| Compound | Symmetry | System | Method | Remark | Result | expt. |
|---|---|---|---|---|---|---|
| Sn3PbGe4Si4 | Cm, No. 8 | - | PET-OMat-S (machine-learned potential) | - | volume 26.8 Å³ per atom | - |
| BiScO3 | R3m, No. 160 | - | PET-OMat-S (machine-learned potential) | - | volume 15.1 Å³ per atom | BiScO3 (C2): volume 13.73 Å³/atom (diffraction) |
| CaPd2Cd | Fm-3m, No. 225 | - | optB88-vdW | - | volume 19.4 Å³ per atom | - |
| Zn3TlPAs2 | P-6m2, No. 187 | - | PET-OMAD-S (machine-learned potential) | - | formation energy -0.02 eV per atom | - |
| Mg2ZrTiO6 | P4mm, No. 99 | - | SevenNet-0 (machine-learned potential) | - | formation energy -2.76 eV per atom | - |
| HfZr4TiN6 | Pm | - | LDA | - | density of states within about 0.4 eV of the Fermi level 0.344 states/eV per atom | - |
| Ge2SiN4 | R3m, No. 160 | +1.5% biaxial strain in (0001), no Poisson relaxation | PBE0@PBE | - | calculated band gap 3.68 eV | - |
| PtBi2 | P31m | - | LDA | - | volume 25.0 Å³ per atom | PtBi2 (Pa-3): volume 25.09 Å³/atom (diffraction) |
| L10 PdPt | - | - | BLYP | - | bulk modulus 162 GPa | - |
| calcite-type VBO3 | - | moments aligned ferromagnetically | r²SCAN | doubtful: it includes the strain energy of another functional's geometry | formation energy -2.67 eV per atom | - |
| InVN2Cl2 | Cm, No. 8 | biaxially strained by -2% in the (100) plane | PBE+D3(BJ) | - | energy relative to the unstrained cell 6.152 meV/atom; mean in-plane stress, positive in tension -2.553 GPa | - |
| SbI3 | P63, No. 173 | under uniaxial strain of -1.2% in the [11-20] direction | PET-OMat-S+D3(BJ) (machine-learned potential) | - | volume 40.3 Å³ per atom | unstrained SbI3 (R-3): volume 42.20 Å³/atom (diffraction) |
| InGaAlSb3 | P3m1, No. 156 | - | GGA-PBE | - | lowest optical phonon at the zone centre (negative if imaginary) 39.85 cm⁻¹ | - |
| PbCdSe2O6 | Pm, No. 6 | - | PBE0@PBE | - | calculated smallest direct gap 4.966 eV | - |
| Sr2SO5 | C2/m, No. 12 | - | SCAN | - | formation energy -2.57 eV per atom | - |
| Ba4BiAs | Cmcm | - | WC | - | calculated band gap 0.00 eV | - |
| Co3Ni2Si10 | C2/m, No. 12 | under uniaxial strain of -2% in the [100] direction | r²SCAN | - | calculated band gap 0.00 eV | - |
| BeZnO2 | P3m1, No. 156 | biaxially strained by -0.75% in the (0001) plane | PBE0@PBE | - | calculated smallest direct gap 4.657 eV | - |
| TaMnCoAl | F-43m, No. 216 | - | PET-OMat-S (machine-learned potential) | - | formation energy -0.41 eV per atom | - |
| FeNi2ZnAl2 | Pm | +2% uniaxial strain along [001], other dimensions held | PET-OMat-S (machine-learned potential) | - | energy relative to the unstrained cell 3.858 meV/atom; uniaxial stress, positive in tension 5.074 GPa | - |
| Sc2AlBi3 | P-6m2, No. 187 | - | GGA-PBE | - | density 7.403 g/cm³; mean distance to the nearest neighbour 3.009 Å; lattice constant a 4.354 Å; lattice constant c 10.16 Å; mean distance from the Bi site to its 6 nearest neighbours 3.032 Å | - |
| Sr2PbZr3O9 | P4/mmm, No. 123 | pressure: 4 GPa | LAK | - | electron effective mass 0.83 electron masses | - |
| wurtzite AlP | P63mc, No. 186 | - | r²SCAN | - | volume 20.5 Å³ per atom | - |
| NbO2 | C2/m, No. 12 | biaxially strained by +1.5% in the (001) plane | PET-OMAD-S (machine-learned potential) | - | energy relative to the unstrained cell 14.29 meV/atom; mean in-plane stress, positive in tension 5.949 GPa | - |